DFT results

| crystal | space group | system | expt. | method | remark | result |
|---|---|---|---|---|---|---|
| LaPt2GePb | Pmm2, no. 25 | - | - | PET-MAD-S 1.6 (machine-learned potential) | - | lowest optical phonon at the zone centre (negative if imaginary) -51.28 cm⁻¹ |
| Zn2Hg2Se3Te | Pm | -2.4% uniaxial strain along [100] | - | DFT (LDA) | - | energy relative to the unstrained cell 3.279 meV/atom; uniaxial stress, positive in tension -1.620 GPa |
| scandium orthoniobate | P-4m2, no. 115 | - | - | SCAN | doubtful | mean electron mass 0.68 m_e |
| manganese diboride | P6/mmm, no. 191 | under an applied pressure of 15 GPa | MnB2 (P6/mmm) at ambient pressure: ordered moment 2.6 μB (for Mn, by neutron diffraction) | DFT-PBEsol | - | density of states within about 0.4 eV of the Fermi level 0.281 states/eV per atom; largest spin moment on one atom 2.006 μB |
| Si3Ge2Sn | Imm2 | -1.2% biaxial strain in the (001) plane | - | DFT-r2SCAN | - | longest distance from Sn to its first shell of neighbours 2.582 Å; strain normal to the (001) plane 0.899 % |
| WSn2TaS8 | P3m1, no. 156 | - | - | PBE+D3(BJ) | - | volume 19.9 Å³/atom |
| rhombohedral KNbO3 | R3m | - | KNbO3 (P4mm): volume 12.98 Å³/atom (diffraction) | DFT-PBE | - | volume 13.4 Å³/atom |
| NiTi2S2Se2 | Cm, no. 8 | -3% [100] uniaxial strain | - | DFT-PBEsol | - | volume 16.2 Å³/atom |
| Ta3VO10 | Amm2 | +1.5% shear strain between [001] and [100] | - | DFT-PBEsol | doubtful | hole mass (harmonic mean over directions) 4.333 m_e |
| GeSi3O8 | P312 | P312 order with 38% unlike pairs | - | DFT-PBEsol | - | volume 16.3 Å³/atom |
| dilithium oxide | Pn-3m, no. 224 | under an applied pressure of 2 GPa | Li2O (antifluorite, Fm-3m) at ambient pressure: highest zone-centre phonon 520 cm⁻¹ (powder, Raman spectroscopy) | DFT (LDA) | without LO-TO splitting | top optical phonon 828 cm-1 |
| indium mononitride | - | (0001) in-plane biaxial strain of +0.5% | unstrained InN (P63mc): volume 15.39 Å³/atom (diffraction) | PBE+D3 | - | volume 16.1 Å³/atom |
| Al6P5As | Pm, no. 6 | - | - | PET-OMAD-S (machine-learned potential) | - | lowest optical phonon at the zone centre (negative if imaginary) 74.37 cm⁻¹ |
| ordered Mg0.4Cd0.6S0.8Se0.2 | R3m, no. 160 | - | - | SevenNet-0 (machine-learned potential) | without LO-TO splitting | top optical phonon 335 cm-1 |
| Cs2LiInCl6 | R-3m, no. 166 | - | volume 28.02 Å³/atom (diffraction) | DFT (LDA) | - | volume 25.4 Å³/atom |
| CSi3 | P-4m2, no. 115 | - | - | DFT-PBEsol | - | lowest optical phonon at the zone centre (negative if imaginary) 178.3 cm⁻¹ |
| BaCaHf2O6 | P4/mmm | - | - | DFT-PBE | - | mean electron mass 0.47 m_e |
| Na3ClI2 | P-3m1, no. 164 | (0001) in-plane biaxial strain of +1.5% | - | PBE+D3 | - | calculated band gap 3.48 eV |
| Co3Fe2O6 | Pnnm | - | - | DFT-r2SCAN | - | net moment 0.00 μB/atom |
| ScGa3C3 | P-6m2, no. 187 | at the lattice parameters of ScIn3C3 | - | DFT-PBEsol | - | density of states within about 0.2 eV of the Fermi level 0.571 states/eV per atom |
| Bi2CS | Cm | - | - | SevenNet-l3i5 (machine-learned potential) | doubtful: this method may have relaxed the cell to another structure than the given one; without LO-TO splitting | top optical phonon 372 cm-1 |
| In5GaN6 | P31m, no. 157 | - | - | r2SCAN+D3(BJ)-ATM | - | hole mass (harmonic mean over directions) 0.134 m_e |
| PbH2GeO4 | I-42d, no. 122 | under an applied pressure of 6 GPa | - | optB88-vdW | - | volume 11.4 Å³/atom |
| Ga2AlN3 | P3m1, no. 156 | under an applied pressure of 6 GPa | - | GLLB-SC | - | mean electron mass 0.26 m_e |